We ran TASK on Sr2ScRuO6 (space group C2/m) (remark: not the ground state) and found that its largest spin moment on one atom is 2.119 μB. Measurements on Sr2ScRuO6 (P21/c) find an ordered moment of 1.97 μB (for Ru, 3 K, neutron powder diffraction).